According to PBE, the (110) surface of zinc-blende AlAs (space group F-43m) (14.2 Å film) has a computed band gap of 0.87 eV. As measured, bulk AlAs (cubic, F-43m) has a band gap of 2.16 eV (indirect). According to r2SCAN, A15 Nb3Ge has a computed band gap of 0.00 eV. In the lab, it shows a band gap of 0 eV (a metal, no gap). According to HSE06@PBE, trigonal Ba2 N2 O12 Si6 Sr1 (space group P3) has a computed band gap of 6.34 eV. According to r2SCAN, orthorhombic Ge1 Ir1 Ni1 Si1(010) (space group Pmc21) (film thickness 17.8 Å) has a computed band gap of 0.00 eV. At the PBEsol0 level, tetragonal Cd1 Hg1 S4 Zn2 (space group P-42m) shows a computed band gap of 2.48 eV. According to GW (G₀W₀@PBE), monoclinic Al2 As4 Ga3 P1 (space group Cm) has a computed band gap of 1.83 eV. According to HSE06@PBE, monoclinic ordered Hf0.5Zr0.5O2(010) (space group P21/m) (film thickness 3.6 Å) has a computed band gap of 5.44 eV. At the HSE06@PBE level, CuPt-ordered Ga0.5Al0.5As(11-20) (space group R3m) (film thickness 6.1 Å) shows a computed band gap of 0.93 eV.